Calculated properties

formula  symmetry  case  method  cell volume per atom [A^3/atom]  measured
VGaO4  No. 65  -  MACE-MPA-0 (machine-learned potential)  10.3  -
NiCoSi2  P4/mmm  -  GGA-PBEsol  10.7  -
GeSb2Te4  No. 119  -  GGA-PBEsol  30.7  -
cubic HfO2  Fm-3m  -  r²SCAN+rVV10  10.6  volume 11.15 Å³/atom (diffraction)
SnGe4SiN8  No. 6  -1.6% [100] uniaxial strain  MACE-MPA-0+D3(BJ) (machine-learned potential)  12.7  -
InMgSn2  No. 225  -  GGA-PBE  26.2  -
WGeSiO6  No. 3  -  MACE-MPA-0 (machine-learned potential)  17.5  -
Tl8V4Y  No. 139  -  GGA-PBE  22.9  -